Computed values

[r2SCAN] orthorhombic BiAlO3 [Pnma, orthorhombic], (100) face, 8.1 Å slab: calculated VBM–CBM gap = 2.9 eV
[r2SCAN] cubic Mn3FeIr12 [Im-3m, cubic]: calculated VBM–CBM gap = 0.0 eV
[PBEsol] tetragonal CsCdAs [P4/nmm, tetragonal], (100) face, 9.2 Å slab: calculated VBM–CBM gap = 0.4 eV
[LDA] Au4InSn2 [Pbam], (010) surface, 15.6 Å film: calculated VBM–CBM gap = 0.0 eV
[HSE12s] HfNb2Ge, (001) slab, approximately 8 Å thick, indexed in the unit cell of the ordered structure: calculated VBM–CBM gap = 0.0 eV
[PBEsol] cubic PdAgZnIn [F-43m, cubic], (110) face, 6.8 Å slab: calculated VBM–CBM gap = 0.0 eV
[r²SCAN+rVV10] PtSnNb2S8 [Pm], sheet, 2 layers: calculated VBM–CBM gap = 0.0 eV
[HSE06] tetragonal Hf3Zn2In [P4/mmm, tetragonal]: calculated VBM–CBM gap = 0.0 eV
[r2SCAN] Hf5C4N [C2/m], (100) surface, 18.7 Å film: calculated VBM–CBM gap = 0.0 eV
[PBEsol] monoclinic SrVO3 [P2_1/m, monoclinic], (010) face, 7.9 Å slab: calculated VBM–CBM gap = 0.3 eV
[LDA] monoclinic Pt3TeS5 [Cm, monoclinic], freestanding sheet, 2 layers thick: calculated VBM–CBM gap = 0.5 eV
[TASK] α-LiMgN [F-43m, cubic], (110) face, 5.3 Å slab: calculated VBM–CBM gap = 2.3 eV [experiment: bulk LiMgN (alloy, Fm-3m): band gap 3.3 eV]
[r²SCAN+rVV10] Sc5IrNi4 [P4/mmm], (110) surface, 8.8 Å film: calculated VBM–CBM gap = 0.0 eV
[PBEsol+DMFT] tetragonal Cs2AuMnBr6 [I4/mmm, tetragonal] (remark: doubtful: the result may owe much to the strain of another method's geometry): calculated VBM–CBM gap = 0.6 eV
[HLE17] monoclinic Sc4Se3Te3 [C2/m, monoclinic]: calculated VBM–CBM gap = 0.8 eV
[HSE06] tetragonal NiAgCu2 [I4/mmm, tetragonal], (100) face, 9.3 Å slab: calculated VBM–CBM gap = 0.0 eV